Simulation summary

We ran HSE06 fit to orders on hexagonal FeInO3 [P63/mmc] (transition: Néel) and found that its Curie-Weiss temperature from HSE06 energy mapping is -1010 K.
We ran r2SCAN on BaZrSnO5 [R-3m] and found that its net spin moment is 0.00 μB per atom.
When ordered Hg₀.₅Zn₀.₅As₂ [C2] is calculated with r²SCAN+rVV10, the calculated band gap is 0.66 eV.
We ran r2SCAN on the (201) surface plane of GaMn [P2₁] (remark: perhaps lowered by a distortion) and found that its specific surface energy is 1.04 J m⁻².
When Rb2GeIr3O12 [R-3m] is calculated with r2SCAN, the bulk modulus B is 129 GPa.
We ran HSE06 on NiYBaO₄ [C2/m] (remark: the magnetic order is undecided) and found that its net spin moment is 0.00 μB per atom.
We ran r²SCAN+rVV10 on HgBe3O4 [P21] and found that its density ρ is 6.51 g/cm³, its E_compound − E_competing phases is 87 meV atom⁻¹ and its cohesive energy per atom is 5.27 eV/atom.
We ran r2SCAN on the (110) surface plane of CrS [P6₃/mmc] and found that its vacuum work function is 5.06 eV.
We ran the RPA on the volume (on r²SCAN's orbitals) on Ru₃Si [P4/mmm] and found that its V0 (RPA) is 13.14 Å^3/atom.
We ran r²SCAN+U on TiCuO₂ [C2/m] and found that its density ρ is 4.96 g/cm³ and its E_compound − E_competing phases is 284 meV atom⁻¹.
We ran r²SCAN+U on Fe₃AsO₆ [R3] and found that its energy gain ΔE of the lowest spin order identified, collinear or noncollinear, vs. the candidate's own order is 21.7 meV per magnetic atom, its energy lowering due to spin noncollinearity with the structure frozen is 23.7 meV per magnetic atom, its ∠(Si, Sj) for the closest spins that are neither parallel nor antiparallel is 120 degrees, its noncollinear stabilization energy relative to the most stable collinear configuration is 20.1 meV per magnetic atom, its noncoplanar energy gain ΔE vs. the lowest collinear or coplanar spin arrangement is 0.0 meV per magnetic atom and its energy of the FM state above the lowest magnetic order (collinear or noncollinear) is 212 meV per magnetic atom.
When the (013) surface plane of Ni₂Si [Pnma] (spin-paired calculation) is calculated with r2SCAN, the specific surface energy is 1.92 J m⁻².
When MnFeB [C2/m] is calculated with r2SCAN, the heat of formation is -0.23 eV/atom.
We ran r²SCAN+U on MgFe2(CO3)4 [P-1] and found that its heat of formation is -1.73 eV/atom.
We ran r2SCAN on Re2FeB [P63/mmc] and found that its G is 133 GPa and its Young's modulus is 345 GPa.
When FeIr2Zn [Fm-3m] is calculated with r2SCAN, the net spin moment is 1.06 μB per atom.
We ran DFT (HSE06) on Cr₄FeNaS₈ [Cm] (start: HSE06) and found that its Eg (HSE06 starting point for G₀W₀) is 1.01 eV.
We ran r²SCAN+rVV10 on FeMnTiK₃As₄ [Aem2] and found that its heat of formation is -0.53 eV/atom.
We ran r²SCAN+rVV10 on Sn₃Se₅ [Pm] and found that its net spin moment is 0.00 μB per atom.
When Rb₄SiCl₃ [I4̄3m] is calculated with r2SCAN, the density ρ is 2.72 g/cm³, the E_compound − E_competing phases is 25 meV atom⁻¹ and the cohesive energy per atom is 3.12 eV/atom.
We ran r2SCAN on RuCo [Pmma] and found that its net spin moment is 0.00 μB per atom.
When ZrO₅C₂ [Pnma] is calculated with r²SCAN+rVV10, the cell volume per atom is 10.1 Å^3/atom.
When Mo₂K₂O₇ [C2/c] is calculated with HSE06, the calculated Eg (direct) is 5.64 eV, the density ρ is 3.06 g/cm³ and the E_compound − E_competing phases is -3 meV atom⁻¹.
We ran r2SCAN on α-SbO₂ and found that its cell volume per atom is 13.0 Å^3/atom. In experiments on it, the volume is 12.81 Å³/atom (diffraction).
We ran r²SCAN+rVV10 on AuFeZnSe₃ [Cm] and found that its net spin moment is 0.00 μB per atom.
When V2GaSn [P4/mmm] is calculated with r2SCAN, the heat of formation is -0.07 eV/atom.
When stannite Cu2HgSiTe4 [I-42m] is calculated with r²SCAN+rVV10, the density ρ is 6.53 g/cm³, the E_compound − E_competing phases is 0 meV atom⁻¹ and the cohesive energy per atom is 3.11 eV/atom. In the lab, Cu2HgSiTe4 (I-42m) shows a density of 6.551 g/cm³ (stannite, 300 K, X-ray).
We ran r2SCAN on the (011) surface plane of Co₁₃Mo₁₆Si₁₉ [Amm2] (spin-paired calculation) and found that its specific surface energy is 2.34 J m⁻².
When Ga₂Zn₂MnP₄ [Cm] is calculated with r²SCAN+rVV10, the cell volume per atom is 19.1 Å^3/atom.
We ran PBEsol on Pd₁₄CoHf₄Sc [P4/m] and found that its bulk modulus B is 197 GPa.
When the (101̄) surface plane of NiMnTiHfSi₂ [P2₁/m] is calculated with r²SCAN+rVV10, the specific surface energy is 2.51 J m⁻².
We ran HSE06 on ordered Cd₀.₅Zn₀.₅Se [P4̄m2] and found that its calculated band gap is 1.79 eV. As measured, Cd0.5Zn0.5Se (alloy, F-43m) has a band gap of 2.1 eV (experimental value quoted from Adachi's 2009 compilation).